Calculated properties

Formula & Space group & Case & Theory & Remark & E$_{vac}$ − E$_{VBM}$ [eV] & measured \\
\hline
CuPt-ordered GaP$_{0.5}$As$_{0.5}$(11$\bar{2}$0) slab & - & 8.0-Å-thick slab & HSE06@PBE & - & 5.52 & - \\
tetragonal AlTaO$_{4}$(100) slab & I$\bar{4}$m2 & 3.8-Å-thick slab & HSE06@PBE & - & 8.93 & - \\
corundum-type In$_{2}$O$_{3}$(10$\bar{1}$1) slab & - & 9.2-Å-thick slab & optB88-vdW & - & 6.95 & In2O3 (Ia-3): ionisation energy = 8.15 eV \\
rhombohedral Al$_{2}$O$_{3}$(11$\bar{2}$0) slab & R$\bar{3}$ & 9.7-Å-thick slab & GGA-PBE & - & 7.35 & - \\
trigonal Al$_{2}$GaP$_{2}$As(11$\bar{2}$0) slab & P3m1 & 7.8-Å-thick slab & SCAN & - & 5.73 & - \\
tetragonal SnTiO$_{4}$(110) slab & I4$_{1}$md & 7.1-Å-thick slab & rVV10 & - & 7.94 & - \\
orthorhombic SnSi$_{5}$(010) slab & Imm2 & film thickness: 11.9 Å, termination: H & HSE06 hybrid DFT & - & 4.63 & - \\
GdFeO3-type BaZrS$_{3}$(001) slab & - & 13.9-Å-thick slab & HSE06@PBE & - & 6.36 & - \\
rhombohedral ordered ZnS$_{0.8}$Se$_{0.2}$(11$\bar{2}$0) slab & R3m & 5.8-Å-thick slab & PW91 & - & 6.05 & - \\
KNaSe & Pnma & (001) surface, 8.8 Å film & WC & - & 3.33 & - \\
HfTiO4 & C2 & (100) surface, 9.7 Å film & HSEsol & - & 8.82 & - \\
zinc-blende ZnO(110) slab & - & 6.4-Å-thick slab & GGA-PBEsol & - & 6.02 & ZnO (P63mc): ionisation energy = 7.82 eV (photoemission threshold) \\
orthorhombic GeSe & - & sheet, 1 monolayer & DFT-LDA & - & 4.38 & GeSe (orthorhombic (GeS-type, Pnma)): ionisation energy = 5.47 eV (photoemission) \\
InGaAlAs$_{3}$ & - & (11-20) film, thickness t ≈ 8 Å (ordered-cell indices), N substitution at the outermost As sites & DFT-LDA & - & 5.27 & - \\
ordered Hg$_{0.5}$Cd$_{0.5}$Se & - & (11-20) film, around 9 Å in thickness & HSE03 & - & 6.11 & - \\
monoclinic CdHg$_{2}$ZnS$_{4}$(010) slab & Cm & 10.3-Å-thick slab & PBE+D4 & - & 5.81 & - \\
rhombohedral BiSbSe$_{2}$Te & R3m & sheet, thickness of 3 layers & HSE06@PBE & - & 5.60 & - \\
trigonal Ga$_{2}$AlP$_{2}$Sb(11$\bar{2}$0) slab & P3m1 & 4.0-Å-thick slab & PBE+D3 & - & 5.25 & - \\
W$_{3}$S$_{5}$Te & - & sheet & GGA-PBEsol & doubtful & 5.12 & - \\
orthorhombic ordered In$_{0.6}$Al$_{0.4}$As(100) slab & Imm2 & 6.3-Å-thick slab & GGA-PBEsol & - & 5.18 & - \\
wolframite-type MgWO$_{4}$(001) slab & - & 7.5-Å-thick slab & GGA-PBE & - & 6.93 & - \\
Sc3AlN4 & R-3m & (11-20) surface, 4.7 Å film & r2SCAN meta-GGA & - & 3.50 & - \\
TiO2 & P6222 & (11-20) surface, 6.7 Å film & r2SCAN meta-GGA & - & 7.16 & TiO2 (anatase, I41/amd): ionisation energy = 7.3 eV (valence band maximum relative to vacuum) \\
wurtzite MgTe(10$\bar{1}$0) slab & - & 4.0-Å-thick slab & WC & - & 5.85 & - \\